Q: What does r2SCAN give for GaRuO4 (I-4m2)?
A: The volume is 11.6 Å³/atom.

Task: estimate the r2SCAN+rVV10 result for Nd2Pd3Sb4 (P2_1/m).
Answer: volume 23.2 Å³/atom

Q: What does r2SCAN give for VGaSi2 (P-1)?
A: The volume is 14.4 Å³/atom.

Q: What does r2SCAN+rVV10 give for CoRhBi (I-4m2)?
A: The volume is 19.2 Å³/atom.

Task: estimate the r2SCAN result for BeB9O13(OH)3 (P1).
Answer: volume 7.0 Å³/atom

Task: estimate the r2SCAN result for TiVN2 (C2/c).
Answer: volume 9.3 Å³/atom

Task: estimate the r2SCAN+rVV10 result for SnSb2Te4 (R-3m).
Answer: volume 32.5 Å³/atom
When it is measured, the volume is 31.94 Å³/atom (diffraction).

Task: estimate the r2SCAN result for Ga5C4 (P21).
Answer: volume 15.3 Å³/atom